Computed values

Mn$_3$N$_2$ (manganese(II) nitride) (space group I4/mmm), +3% [001] uniaxial strain, lateral dimensions fixed / DFT (PBEsol) (remark: not the ground state) / DOS within ~0.2 eV of E$_F$: 0.643 states/eV per atom / spin polarisation of the electronic states near the Fermi level: -53.39 % / maximum local spin moment: 2.825 μ_B / σ (uniaxial, tension positive): 12.81 GPa [lab value: unstrained Mn3N2 (I4/mmm): ordered moment = 3.4 μB (for Mn, 11 K, neutron powder diffraction)]
baddeleyite-type NOTa, +2.25% [001]/[010] shear strain / rVV10 / computed lowest direct band-gap energy E$_{dir}$: 2.230 eV [lab value: unstrained NOTa (P21/c): smallest direct gap = 2.67 eV (powder, optical)]
OsO$_4$ (osmium tetroxide) (space group I$\bar{4}$2m), under 1 GPa pressure / rSCAN (remark: doubtful) / hole effective mass m$_h$* harmonically averaged over directions: 4.720 m₀
Al$_2$Co$_4$MoW (space group Amm2) / DFT (PBEsol) / total magnetic moment per atom: 0.1 μB per atom